DFT results

gadolinium aluminum garnet (Al5Gd3O12) was studied in HSE06, where its theoretical E_gap equals 6.0 eV. Experiment gives it an optical gap of 5.87 eV (garnet, UV/vis absorption).

Within HSE06, Na2Cd3S6 in C2 is found to have a theoretical E_gap of 1.7 eV.

Within HSE06, Ru2CrScBa4O12 in P4/mmm is found to have a theoretical E_gap of 1.9 eV.

Within r²SCAN, AlBe2LiO4 in P3m1 is found to have a theoretical E_gap of 7.9 eV.

MnBeO2 in Pna2_1 was studied in HSE06, where its theoretical E_gap equals 3.8 eV.

Within HSE06, MnBaO3 in P-6m2 is found to have a theoretical E_gap of 3.5 eV.

RuGa2OS2 in P2_1/c was studied in r2SCAN+rVV10, where its theoretical E_gap equals 0.3 eV.

K2Sb2Te3 in R-3m was studied in HSE06, where its theoretical E_gap equals 0.0 eV.

Within PBEsol, TaAlO4 in I4_1/a is found to have a theoretical E_gap of 3.6 eV.

BaHfB2O6 in R-3c was studied in DD-r2SCANH with spin-orbit coupling, where its theoretical E_gap equals 8.4 eV.

Sr3As2 in R-3c (no spin) was studied in r²SCAN, where its theoretical E_gap equals 1.3 eV.

TcTi2O6 in Pbcn was studied in HSE06, where its theoretical E_gap equals 2.9 eV.

W6TiO2N10 in C2/m was studied in HSE06, where its theoretical E_gap equals 0.8 eV.

Within r²SCAN, Ga3Th4La3 in P-1 is found to have a theoretical E_gap of 0.0 eV.

In2BiTe4 in I4/m was studied in HSE06, where its theoretical E_gap equals 0.9 eV.

NaPb2O4 in R-3m was studied in r²SCAN, where its theoretical E_gap equals 0.7 eV.

Cu3NbO4 in P-1 was studied in r²SCAN, where its theoretical E_gap equals 0.9 eV.

Within HSE06, Al2BeO4 in Pnma is found to have a theoretical E_gap of 8.4 eV. In experiments on it, the band gap is 9.0 eV (single crystal, 300 K, estimate from VUV reflection and luminescence excitation spectra).

Hg2CaO3 in Cmcm was studied in r²SCAN, where its theoretical E_gap equals 2.4 eV.

Within HSE06, half-Heusler MgLiP is found to have a theoretical E_gap of 2.2 eV. As measured, MgLiP (F-43m) has a band gap of 2.43 eV (optical).

Within HSE06, SnSiS3 in C2/m is found to have a theoretical E_gap of 2.0 eV.

Bi2Sb2TeSe5 in P2_1/m was studied in r2SCAN+rVV10, where its theoretical E_gap equals 0.5 eV.

Within r2SCAN+U, Sr2Cu8Fe6O15 in C2 is found to have a theoretical E_gap of 1.4 eV.

Ru6Bi8Sr7O42 in P3 was studied in HSE06, where its theoretical E_gap equals 2.3 eV.

Within r²SCAN, B-Nb2O5 in C2/c is found to have a theoretical E_gap of 3.0 eV. Experiment gives Nb2O5 (amorphous) a band gap of 3.4 eV.

Within HSE06, Ba6In4NOClF24 in Pm is found to have a theoretical E_gap of 2.0 eV.

Within r2SCAN+rVV10, Nb4Al8C17 in P-3 (no spin) is found to have a theoretical E_gap of 0.0 eV.

Within HSE06, MgSi2O5 in Pmmn is found to have a theoretical E_gap of 6.5 eV.

ScTh3P2O3N in P3m1 was studied in r²SCAN, where its theoretical E_gap equals 1.0 eV.

Within r²SCAN, SnMn3N in Cmcm is found to have a theoretical E_gap of 0.0 eV.

Within HSE06, In2Sb2Te3 in R-3m is found to have a theoretical E_gap of 0.0 eV.

MoFeLaBaO6 in P2_1/m was studied in r2SCAN+U, where its theoretical E_gap equals 0.8 eV.